Calculated properties

crystal; space group; case; observed; method; remark; result
WNbTeS3; -; isolated sheet; -; DFT-PBE; doubtful: it includes the strain energy of another functional's geometry; E_mix (reference: NbWS4 and NbWTe4 sheets of the same type) 18.57 meV atom⁻¹
orthorhombic strontium zirconium trioxide; Imma; -; SrZrO3 (Pnma): volume 13.79 Å³/atom (diffraction); DFT-PBE; -; V/N 14.4 Å3/atom
tetragonal germanium(IV) oxide; I41/amd; N_O center, 1 out of 20; undoped GeO2 (rutile, P42/mnm): band gap 4.6 eV (single crystal, spectroscopic ellipsometry); PBE0@PBE; -; "theoretical largest energy gap near the Fermi level 3.941 eV; theoretical highest occupied to lowest unoccupied eigenvalue gap 3.941 eV; net μ_spin per cell 1 μ_B; maximum site-projected spin moment 0.302 μ_B"
mixed-valence perovskite AuCsCl3; -; Vac_Cs^{0} center, vs. pure elements, 30 atoms/cell; -; PET-OMat-S+D3(BJ) (machine-learned potential); -; E_form 4.86 eV
orthorhombic Ni4CoSi10; Immm; Vac_Si^{0} center (next to 4 Ni), vs. pure elements, 30 atoms/cell; -; DFT-PBE; -; E_form 0.97 eV
hexagonal ordered In0.5Ga0.5Te; P-6m2; Fe_Ga center, 1 out of 8; -; DFT (LDA); doubtful: the moment doesn't fit the electron count, so bands are partly filled on this k-mesh; "net μ_spin per cell 3.397 μ_B; maximum site-projected spin moment 3.226 μ_B"
trigonal Al3In3P3SbAs2; P31m; -; -; PET-OMat-S (machine-learned potential); -; bulk modulus 58 GPa
Cd2AlCr3S8; R-3m; -; -; PET-OMat-S (machine-learned potential); -; "speed of sound (shear waves, polycrystal) 2.594 km s⁻¹; Debye temperature ΘD from the average sound velocity 321.6 K"